First-principles data

When trigonal silver fulminate (AgCNO) (at 12 GPa) is calculated with DFT-r2SCAN, the lattice constant a is 13.29 Å, the lattice constant c is 5.870 Å, the density is 4.988 g/cm³, the mean distance to the nearest neighbour is 1.419 Å, the shortest distance from N to its first shell of neighbours is 1.167 Å and the change in volume is -24.59 %. In the lab, AgCNO (trigonal, R-3) at ambient pressure shows a density of 3.796 g/cm³ (single crystal, X-ray density, X-ray diffraction). In the lab, AgCNO (R-3) at ambient pressure shows a = 15.39, c = 5.713 Å (diffraction).

When Bi2O7Te2 [#12] (+2% uniaxial strain along [100]) is calculated with DFT-PBEsol, the lowest optical phonon at the zone centre (negative if imaginary) is -69.12 cm⁻¹, the mean electronic relative permittivity is 5.507 and the long-wavelength refractive index (mean over directions) is 2.347.

When barium cadmium tungsten oxide (Ba2CdWO6) [#87] is calculated with N12-SX (remark: doubtful), the mean electron mass is 1.89 electron masses.

When gallium telluride (Ga2Te5) [#12] is calculated with MGGAC, the theoretical band gap is 0.73 eV. As measured, Ga2Te5 (I4/m) has a smallest direct gap of 1.36 eV (film, optical absorption corrected for scattering).

When gallium aluminum arsenide (Ga3Al4As7) [#119] is calculated with DFT-HSE06, the theoretical band gap is 2.01 eV.

We ran DFT-PBEsol on ordered Si0.5Ge0.5 [#186] (-0.5% biaxial strain in the (10-10) plane) and found that its theoretical smallest direct gap is 0.569 eV.

When ordered Hg0.4Zn0.6S0.2Se0.8 [#160] is calculated with DFT-r2SCAN, the theoretical band gap is 0.33 eV.

When vanadium palladium selenide (VPd3Se4) [#215] (on the lattice of VNi3Se4) is calculated with DFT-HSE06, the density of states within about 0.2 eV of the Fermi level is 0.892 states/eV per atom.

When MgAl4As4Se [R3m] (on the lattice of CdAl4As4Se) is calculated with DFT-r2SCAN (remark: without LO-TO splitting), the top optical phonon is 381 cm⁻¹.

When Au3F2H4Li3 [#8] is calculated with TASK, the mean electron mass is 0.28 electron masses.

We ran DFT-r2SCAN on CGe3Si2Sn2 [#38] (at 4 GPa) (remark: without LO-TO splitting) and found that its top optical phonon is 548 cm⁻¹.

When Zn7S4Te3 [R3m] is calculated with DFT-PBEsol, the theoretical smallest direct gap is 0.148 eV.

We ran DFT-PBEsol on NbMoN [P4/nmm] (+1% biaxial strain in the (001) plane) and found that its volume is 12.3 Å³ per atom.

We ran rev-vdW-DF2 on Bi2S2Se [#160] (remark: without LO-TO splitting) and found that its top optical phonon is 245 cm⁻¹.

We ran HSEsol on L12 Cu3Pd and found that its theoretical band gap is 0.00 eV. When Cu3Pd (Fm-3m) is measured, the band gap is 0 eV (a metal, no gap).

We ran DFT-PBEsol on CN2Zn [#122] (at 6 GPa) and found that its volume is 11.7 Å³ per atom. In the lab, CN2Zn (I-42d) at ambient pressure shows a volume of 13.16 Å³/atom (293 K, diffraction).